Simulation summary

Calculations on AlTi2O5 (C2/m, no. 12) with DFT-HSE06 yield a computed Eg^dir of 1.58 eV, a volumetric mass density of 3.86 g/cc and a ΔE vs. competing phases of 31 meV atom⁻¹.

Calculations on BaGeTeO6 (P312) with DFT-HSE06 yield a computed Eg^dir of 5.19 eV and a computed band gap with SOC of 5.02 eV.

With DFT-HSE06, we obtain for CdSbSe2Cl (C2/m, no. 12) a computed Eg^dir of 1.85 eV.

Calculations on KBrO3 (R3m, no. 160) with DFT-HSE06 yield a computed Eg^dir of 5.19 eV.

Calculations on Li2SnGeS4 (I-42m) with DFT-HSE06 yield a computed Eg^dir of 2.47 eV.

With DFT-HSE06, we obtain for K2PdO2 (Immm, no. 71) a computed Eg^dir of 3.51 eV.

With DFT-HSE06, we obtain for Na2LiAlF6 (P21/c) a computed Eg^dir of 10.05 eV.

Calculations on CuAlSnS4 (P4_122, no. 91) with DFT-HSE06 yield a computed Eg^dir of 1.85 eV.

Calculations on MoTe2 (P6_3/mmc, no. 194) with HSE06+D3 yield a computed Eg^dir of 1.34 eV, a computed band gap with SOC of 0.86 eV, a volumetric mass density of 8.48 g/cc and a ΔE vs. competing phases of -120 meV atom⁻¹. Measurements on it find a smallest direct gap of 1.06 eV (roughly, as the A exciton's energy, at an unstated temperature, by spectroscopic ellipsometry, on exfoliated multilayer flakes), a band gap of 1.0 eV (2H, indirect, bulk) and a density of 7780 kg/m³, or 7.78 g/cm³.

Calculations on spinel MgSc2Te4 with DFT-HSE06 yield a computed Eg^dir of 1.16 eV and a computed band gap with SOC of 0.84 eV.

Calculations on Tl2Cu2ZrTe4 (C2/m) with r²SCANh yield a computed Eg^dir of 0.38 eV, a volumetric mass density of 7.45 g/cc and a ΔE vs. competing phases of 1 meV atom⁻¹.

Calculations on K3BAs2 (C2/c) with DFT-HSE06 yield a computed Eg^dir of 2.42 eV.

Calculations on BaSrMgP2 (Cmc2_1, no. 36) with DFT-HSE06 yield a computed Eg^dir of 1.83 eV.

With HSE06+D3, we obtain for HgGaAlSe4 (I-4, no. 82) a computed Eg^dir of 2.15 eV, a volumetric mass density of 5.91 g/cc and a ΔE vs. competing phases of 4 meV atom⁻¹.

With DFT-HSE06, we obtain for HgSiN2 (Pna2_1, no. 33) a computed Eg^dir of 2.13 eV.

Calculations on vacancy-ordered double perovskite Rb2PtCl6 with DFT-HSE06 yield a computed Eg^dir of 3.43 eV, a computed band gap with SOC of 3.29 eV, a volumetric mass density of 3.68 g/cc and a ΔE vs. competing phases of -165 meV atom⁻¹. Experiment gives Rb2PtCl6 (Fm-3m) a density of 3.94 g/cm³ (cubic, 291 K).

Calculations on Y3AlS6 (Cmc21) with DFT-HSE06 yield a computed Eg^dir of 3.22 eV and a computed band gap with SOC of 3.21 eV.

With DFT-r2SCAN, we obtain for Ca2Y2Al4O11 (Cm, no. 8) a computed Eg^dir of 4.86 eV.

Calculations on GeS2 (Fdd2, no. 43) with DFT-HSE06 yield a computed Eg^dir of 3.64 eV.

With DFT-HSE06, we obtain for CoSeI (Pmmn) a computed Eg^dir of 0.70 eV.

With DFT-HSE06, we obtain for Ag2HgSiSe2S2 (C2, no. 5) a computed Eg^dir of 1.42 eV.

Calculations on ZnWO4 (P2/c) with DFT-HSE06 yield a computed Eg^dir of 4.44 eV and a computed band gap with SOC of 4.41 eV.

Calculations on Sr3MgSi2O8 (C2/c, no. 15) with DFT-HSE06 yield a computed Eg^dir of 6.58 eV. When Sr3MgSi2O8 (monoclinic P21/a, P21/c) is measured, the band gap is 5.96 eV (powder, diffuse reflectance spectroscopy).

Calculations on NaTlO2 (R-3m, no. 166) with DFT-HSE06 yield a computed Eg^dir of 1.95 eV.